* Na5Co7F24 (space group P-1): r2SCAN+U cell volume per atom 12 Å³/atom
* YbZrF6 (space group Fm-3m): PBE0 cell volume per atom 20 Å³/atom
* BaCr2Te4 (space group P21/m): r2SCAN cell volume per atom 33 Å³/atom
* RbTaF6 (space group R-3): HSE06 cell volume per atom 18 Å³/atom
* LiScHfO4 (space group P2/m): HSE06 cell volume per atom 12 Å³/atom
* SrZrSe3 (space group Pnma): r2SCAN cell volume per atom 26 Å³/atom
* Cu3TeS4 (space group P-43m): PBE cell volume per atom 20 Å³/atom
* Ra2PdTeO6 (space group Fm-3m): HSE06 cell volume per atom 15 Å³/atom
* Ca2PbI6 (space group P-3m1): r2SCAN+rVV10 cell volume per atom 41 Å³/atom
* Li2SiTeO6 (space group P-31c): r2SCAN+rVV10 cell volume per atom 10 Å³/atom
* PtSe (space group P42/mmc): r2SCAN+rVV10 cell volume per atom 21 Å³/atom
* RaBa2Th3O9 (space group P-3m1): HSE06 cell volume per atom 19 Å³/atom
* Ni4BeB (space group P6222): r2SCAN cell volume per atom 9 Å³/atom
* TiS (space group P-6m2): r2SCAN cell volume per atom 15 Å³/atom [experiment: TiS (R-3m): volume 14.86 Å³/atom (diffraction)]
* Rb4VO3Br2 (space group Cmcm): r2SCAN+U cell volume per atom 30 Å³/atom
* Ba3Bi2Si3O12 (space group P21/m): HSEsol cell volume per atom 15 Å³/atom
* NaCuMgTe2 (space group R3m): r2SCAN cell volume per atom 28 Å³/atom
* Ti4WSi3 (space group P-6c2), spin polarization neglected: PBE cell volume per atom 15 Å³/atom
* NaIrSn3 (space group P3121): PBE cell volume per atom 24 Å³/atom
* Cs3OCl (space group I4/mcm): PBEsol cell volume per atom 35 Å³/atom [experiment: Cs3OCl (Pnma): volume 34.30 Å³/atom (diffraction)]
* RaMn3O6 (space group Cmcm): r2SCAN cell volume per atom 14 Å³/atom
* Y3N2Br3 (space group C2/m): HSE06 cell volume per atom 24 Å³/atom
* Li5BiO4 (space group P-1): r2SCAN cell volume per atom 11 Å³/atom
* Li3PO4 (space group I-42m): r2SCAN0 cell volume per atom 9 Å³/atom [experiment: Li3PO4 (Pnma): volume 9.85 Å³/atom (diffraction)]
* LiZnVO4 (space group I212121): r2SCAN cell volume per atom 12 Å³/atom
* (NS2F4)(AsF6) (space group P21): r2SCAN+D4 cell volume per atom 15 Å³/atom [experiment: (NS2F4)(AsF6) (Pbca): volume 15.87 Å³/atom (diffraction)]
* CsRb2As (space group P-3m1): r2SCAN+rVV10 cell volume per atom 43 Å³/atom
* B2 FeCo (space group Pm-3m): r2SCAN cell volume per atom 11 Å³/atom [experiment: volume 11.66 Å³/atom (diffraction)]
* KTl2MoF6 (space group Fm-3m): PBE cell volume per atom 19 Å³/atom [experiment: volume 18.09 Å³/atom (diffraction)]
* Hg3RuS2F6 (space group P-3m1): r2SCAN+rVV10 cell volume per atom 18 Å³/atom
* NiMnF6 (space group R-3): r2SCAN+rVV10 cell volume per atom 11 Å³/atom
* TiCrSi (space group P-62m): r2SCAN cell volume per atom 14 Å³/atom